H2SeCl [P1], at 2 GPa by HSE06+D3(BJ) (remark: without LO-TO splitting) => highest zone-center phonon frequency 2458 cm⁻¹
Mo6RuAlC4 [P-6m2] by PBEsol (remark: without LO-TO splitting) => highest zone-center phonon frequency 688 cm⁻¹
Ru2CuPtO8 [Immm] by HSE06 (remark: without LO-TO splitting) => highest zone-center phonon frequency 813 cm⁻¹
c-zirconia by LDA (remark: without LO-TO splitting) => highest zone-center phonon frequency 581 cm⁻¹ [measured: ZrO2 (monoclinic, P21/c): highest zone-centre phonon 753 cm⁻¹ (powder, Raman spectroscopy)]
CoCuAg8 [Cmmm], on the lattice of CoCuPt8 by PET-OMat-S (machine-learned potential) (remark: without LO-TO splitting) => highest zone-center phonon frequency 238 cm⁻¹
Ga5Al2P3Sb4 [R3m], at 4.5 GPa by PET-OMAD-S+D3(BJ) (machine-learned potential) (remark: without LO-TO splitting) => highest zone-center phonon frequency 465 cm⁻¹
strontium zinc oxide (SrZnO2) [Cmcm] by SevenNet-l3i5+D3(BJ) (machine-learned potential) (remark: without LO-TO splitting) => highest zone-center phonon frequency 627 cm⁻¹
Mg3Cd4S5Se2 [R3m] by MACE-MPA-0 (machine-learned potential) (remark: without LO-TO splitting) => highest zone-center phonon frequency 346 cm⁻¹
ZrSn2S4Se2 [P3m1], at 2 GPa by PET-OMat-S+D3(BJ) (machine-learned potential) (remark: without LO-TO splitting) => highest zone-center phonon frequency 352 cm⁻¹
MgCd2S3 [P-3m1], +3% biaxial strain in the (0001) plane by PBEsol (remark: without LO-TO splitting) => highest zone-center phonon frequency 295 cm⁻¹
RuTeF [P3m1] by rVV10 (remark: without LO-TO splitting) => highest zone-center phonon frequency 283 cm⁻¹
CdBiO2Cl [P2_1/m] by r2SCAN+D4 (remark: without LO-TO splitting) => highest zone-center phonon frequency 570 cm⁻¹
WMoSn [I4/mmm] by r²SCAN (remark: without LO-TO splitting) => highest zone-center phonon frequency 253 cm⁻¹
Ga5AlP2As4 [R3], +1.2% uniaxial strain along [1-100] by SevenNet-0 (machine-learned potential) (remark: without LO-TO splitting) => highest zone-center phonon frequency 364 cm⁻¹
Hg2Cu3S3Te2 [R3m] by PBEsol (remark: without LO-TO splitting) => highest zone-center phonon frequency 329 cm⁻¹
GaAl2BP4 [R3m], -2.4% biaxial strain in the (0001) plane by r²SCAN (remark: without LO-TO splitting) => highest zone-center phonon frequency 726 cm⁻¹